Computed values

ScSb (P213) by rev-vdW-DF2 → volume 23.4 Å³ per atom [experiment: ScSb (Fm-3m): volume = 25.14 Å³/atom (diffraction)]
Pt$_{7}$Co (Fm-3m, No. 225) by r²SCAN → volume 15.0 Å³ per atom
C$_{22}$H$_{10}$Cl$_{4}$N$_{2}$ (P-1, No. 2), under 6 GPa pressure by HSE06+D3 → volume 9.8 Å³ per atom [experiment: C22H10Cl4N2 (P-1) at ambient pressure: volume = 12.57 Å³/atom (174 K, diffraction)]
TiCo (Pm-3m), -2.4% uniaxial strain along [111] by vdW-DF → volume 13.5 Å³ per atom
NiZrSb (Cmcm, No. 63) by r2SCAN+D3(BJ) → volume 20.4 Å³ per atom
AlAsSSe$_{3}$ (P1, No. 1), uniaxial strain ε = +1.6% along [010] by r²SCAN → volume 27.4 Å³ per atom
GaFe$_{3}$Mg$_{2}$ (R-3m, No. 166) by SevenNet-l3i5 (machine-learned potential) → volume 14.6 Å³ per atom
Sn$_{3}$Pd$_{7}$ (C2/m, No. 12) by PBEsol → volume 16.1 Å³ per atom
C$_{3}$H$_{8}$ClNO$_{4}$ (P2$_{1}$/c, No. 14), under 1 GPa pressure by HSE06+D3 → volume 8.6 Å³ per atom [experiment: C3H8ClNO4 (P21/c) at ambient pressure: volume = 9.71 Å³/atom (293 K, diffraction)]
V$_{2}$CrTe$_{4}$ (Cm, No. 8) by PBEsol → volume 21.1 Å³ per atom
CuYS$_{2}$ (P3m1, No. 156) by HSE06 → volume 20.6 Å³ per atom [experiment: CuYS2 (Pnma): volume = 21.06 Å³/atom (diffraction)]
C8H4N2Se2 (P21/c), at 1 GPa by MACE-MPA-0+D3(BJ) (machine-learned potential) → volume 13.0 Å³ per atom
ZnRhSi2 (P4/nmm) by SevenNet-l3i5 (machine-learned potential) → volume 14.5 Å³ per atom
Hg$_{5}$MgTe$_{6}$ (P3m1, No. 156), uniaxial strain ε = +1.5% along [11-20] by SevenNet-l3i5 (machine-learned potential) → volume 36.9 Å³ per atom
BiMnO$_{3}$ (Pm-3m, No. 221) by SCAN+rVV10 → volume 11.5 Å³ per atom
ZnAlAg$_{2}$Pd$_{4}$ (P4/mmm, No. 123) by HSE06 → volume 15.2 Å³ per atom
C$_{5}$H$_{5}$ClIP (P2$_{1}$/m, No. 11) by rVV10 → volume 15.8 Å³ per atom
Ni$_{3}$Fe (I4/mmm, No. 139) by r²SCAN → volume 10.8 Å³ per atom [experiment: Ni3Fe (Pm-3m): volume = 11.14 Å³/atom (diffraction)]
AgLiC$_{2}$N$_{2}$ (R-3m, No. 166) by r²SCAN → volume 14.1 Å³ per atom
CuThPO (P4/nmm, No. 129), under biaxial strain of +2% in the (110) plane by r²SCAN → volume 16.1 Å³ per atom
Hf$_{3}$MgN$_{4}$ (I4/mmm, No. 139), uniaxial strain ε = +1.5% along [001] by PET-MAD-S 1.6 (machine-learned potential) → volume 11.4 Å³ per atom
Al$_{2}$NP (R3m, No. 160), under 8 GPa pressure by PBEsol → volume 14.0 Å³ per atom
MoPtSe3Te (Cm), at 1.5 GPa by r2SCAN+rVV10 → volume 21.7 Å³ per atom
rock-salt niobium carbide, under biaxial strain of -0.8% in the (110) plane by MACE-MPA-0 (machine-learned potential) → volume 11.3 Å³ per atom [experiment: unstrained NbC (Fm-3m): volume = 11.16 Å³/atom (diffraction)]
Nb$_{5}$Se$_{4}$ (I4/m, No. 87) by HSE06 → volume 18.6 Å³ per atom
ZrMoS4 (C2/m) by rev-vdW-DF2 → volume 19.5 Å³ per atom
CN6O (Pnma), +0.75% biaxial strain in the (001) plane by r2SCAN+D3(BJ) (remark: doubtful: the pseudopotential, basis or grid may have caused an error) → volume 13.0 Å³ per atom [experiment: unstrained CN6O (Pnma): volume = 13.58 Å³/atom (150 K, diffraction)]
Sn$_{2}$AuPt$_{9}$ (P4/mmm, No. 123), under biaxial strain of +2% in the (001) plane by r²SCAN → volume 16.3 Å³ per atom
Tm3PbC (Pm-3m) by PET-OMat-S (machine-learned potential) → volume 22.6 Å³ per atom
Zn$_{4}$Cd$_{2}$STe$_{2}$Se$_{3}$ (Cm, No. 8), under biaxial strain of -3% in the (001) plane by PET-MAD-S 1.6 (machine-learned potential) → volume 25.0 Å³ per atom
In$_{3}$AuAs$_{2}$Se$_{2}$ (P-4m2, No. 115) by PBEsol → volume 27.7 Å³ per atom
AgCoTa (Cmcm, No. 63), uniaxial strain ε = -1.6% along [010] by PET-MAD-S 1.6 (machine-learned potential) → volume 14.9 Å³ per atom